First-principles data

monoclinic MoReS₄ (space group No. 12), two-dimensional crystal, 2 ML | LDA | electron work function: 4.51 eV
diamond cubic silicon, (111) surface, H-passivated thin film, t = 9.4 Å | HSE06 | valence band maximum below the vacuum level: 5.23 eV
monoclinic ordered Cu₂Zn₀.₅Hg₀.₅SiSe₄ (space group No. 5) | PET-OMAD-S (machine-learned potential) | G_H: 26.52 GPa | VRH-averaged elastic modulus E: 70.41 GPa | highest phonon frequency at q = 0 for the cell used in the calculation: 394.3 cm^-1 | energy of mixing ΔE_mix (reference states: Cu₂HgSiSe₄ and Cu₂ZnSiSe₄, both in space group I4̄): 3.640 meV per atom
rhombohedral Cs₂Ga₂Cl₃F₃ (space group No. 160) | PBE | mean atomic volume: 25.0 A^3/atom
YScGaN3 (space group P3m1), neutral N interstitial, under -3% of biaxial strain in the (0001) plane, 24-atom cell, from the pure elements | PET-OMat-S (machine-learned potential) | defect formation enthalpy ΔH_f: 3.53 eV
tetragonal LaSiGeNbO₈ (space group No. 119) | SevenNet-0 (machine-learned potential) | mean atomic volume: 12.6 A^3/atom
sodium hexafluoroarsenate (NaAsF₆), thin film exposing the (001) face, thickness ≈ 8 Å, indices referred to the ordered cell, Br substituted for the outermost F | PBEsol | valence band maximum below the vacuum level: 7.41 eV
orthorhombic SnSi₂Ge₃ (space group No. 44), (010) surface, H-passivated thin film, t = 6.1 Å | HSEsol | electron affinity χ: 3.12 eV
monoclinic zinc metaphosphate (ZnP₂O₆) (space group No. 15), (001) surface, d_slab = 4.7 Å | RPBE | electron affinity χ: 5.09 eV
monoclinic ordered Sn₀.₂₅Ge₀.₂₅Si₀.₅O₂ (space group No. 5), neutral Ge antisite on the Si site, 24-atom cell, μ_i = μ_i(pure element) | MACE-MPA-0 (machine-learned potential) | defect formation enthalpy ΔH_f: 3.46 eV
beta-magnesium chloride (space group No. 164), S-for-Cl substitution, +1% (0001) epitaxial strain, dopant fraction 1/36 | rVV10 | a-axis lattice constant: 3.693 Å | c: 5.730 Å | average bond length at the dopant site (3 nearest neighbors): 2.513 Å | relative change in volume per atom: -0.283 %
monoclinic sodium indium tungstate (NaInW₂O₈) (space group No. 3) | LDA | a-axis lattice constant: 4.887 Å | b: 5.766 Å | c: 4.991 Å
monoclinic MoSi₃C₄ (space group No. 8), P-for-Si substitution (site 5 of 6), 1 in every 12 substituted | r2SCAN | substitutional energy: 1.16 eV
trigonal TaWS₃Se (space group No. 156), P-for-S substitution (site 1 of 3), doped with 8.33% phosphorus | r2SCAN+D3(BJ) | a-axis lattice constant: 3.285 Å | c: 12.41 Å | average bond length at the dopant site (3 nearest neighbors): 2.444 Å | relative change in volume per atom: 0.210 %
monoclinic Ga₂TeSSe (space group No. 9) | MACE-MPA-0 (machine-learned potential) | K_0: 30 GPa
Ni₃Fe, thin film exposing the (111) face, ~10 Å thick, outermost Ni replaced by Co | revPBE | theoretical energy band gap: 0.00 eV
orthorhombic ordered K₀.₆Na₀.₄Cl (space group No. 71), (100) surface, d_slab = 8.3 Å | LDA | electron affinity χ: 1.43 eV
orthorhombic ordered InBr₀.₅I₀.₅ (space group No. 38), (010) surface, d_slab = 9.3 Å | WC | valence band maximum below the vacuum level: 5.00 eV
rutile (titanium dioxide), (100) surface, d_slab = 11.5 Å | PBEsol | valence band maximum below the vacuum level: 7.64 eV; vs observed: TiO2 (P42/mnm): ionisation energy 7.36 eV (single crystal, (001) face, photoelectron spectroscopy)
K2PtS2 (space group Immm), (010) surface, 10.3 Å film | RPBE | valence band maximum below the vacuum level: 3.97 eV
orthorhombic tantalum pentoxide (Ta₂O₅) (space group No. 65), (010) surface, d_slab = 19.7 Å | PBEsol | electron affinity χ: 4.80 eV; vs observed: Ta2O5 (phase not stated): electron affinity 3.3 eV
Ta3NbC4 (space group Pm-3m) | PBE | theoretical density: 12.64 g/cc | average nearest-neighbor distance ⟨d_NN⟩: 2.239 Å | a-axis lattice constant: 4.479 Å | mean nearest-neighbour (NN) distance of tantalum for a coordination number of 6: 2.239 Å | mean nearest-neighbour (NN) distance of niobium for a coordination number of 6: 2.239 Å
rhombohedral LiDyS₂ (space group No. 166) | PBE | density of states within about 0.2 eV of the Fermi energy: 1.183 states/eV per atom | average v_F: 0.596 10⁵ m/s | spin polarisation in the vicinity of the Fermi level: -99.89 % | largest on-site spin moment: 4.750 Bohr magnetons
monoclinic ordered Sb₂Se₁.₅Te₁.₅ (space group No. 12), (010) surface, d_slab = 4.1 Å | PBEsol+D3(BJ) | theoretical energy band gap: 1.31 eV; vs observed: bulk Sb2Se1.5Te1.5 (alloy): optical gap 0.09 eV (optical properties)